Simulation summary

the manganese zinc bismuth oxide MnZn2Bi2O8 (P2_1/c, monoclinic) was studied in PBE+U, where its volume equals 14.4 A^3/atom.
Within AM05, Ba2TiSnO6 (P4/mmm) (+1% biaxial strain in the (001) plane) is found to have a volume of 13.5 A^3/atom.
ordered W0.5Mo0.5PI (Pmc2_1, orthorhombic) (under uniaxial strain of +1% in the [001] direction) was studied in r2SCAN+D3(BJ), where its volume equals 22.5 A^3/atom.
ordered Si1.5Ge0.5C (Cmc2_1, orthorhombic) (external pressure of 16 GPa) was studied in PET-MAD-S 1.6 (machine-learned potential), where its volume equals 11.8 A^3/atom.
Within r2SCAN meta-GGA, Y2Sc3N5 (Immm) is found to have a volume of 12.8 A^3/atom.
the calcium gallium arsenide Ca5Ga2As6 (Pbam, orthorhombic) (external pressure of 2 GPa) was studied in r2SCAN meta-GGA, where its volume equals 23.2 A^3/atom. Measurements on Ca5Ga2As6 (Pbam) at ambient pressure find a volume of 23.90 Å³/atom (diffraction).
Within MACE-MPA-0 (machine-learned potential), MoNi2Al intermetallic (Fm-3m, cubic) is found to have a volume of 12.9 A^3/atom.
potassium lead tribromide (KPbBr3) (Pm-3m, cubic) (external pressure of 2 GPa) was studied in r2SCAN meta-GGA, where its volume equals 38.1 A^3/atom.
ordered Sc0.8Al0.2N (I4/mmm, tetragonal) (external pressure of 2.5 GPa) was studied in GGA-PBE, where its volume equals 10.8 A^3/atom.
YReRu2Si2 (Cmmm) (+1% uniaxial strain along [100]) was studied in GGA-PBE, where its volume equals 16.5 A^3/atom.
the indium gallium aluminum phosphide InGaAlP3 (P3m1, trigonal) (+1% biaxial strain parallel to (0001)) was studied in GGA-PBEsol, where its volume equals 22.2 A^3/atom.
RhAl2 intermetallic (P4/mmm, tetragonal) was studied in GGA-PBE, where its volume equals 17.0 A^3/atom.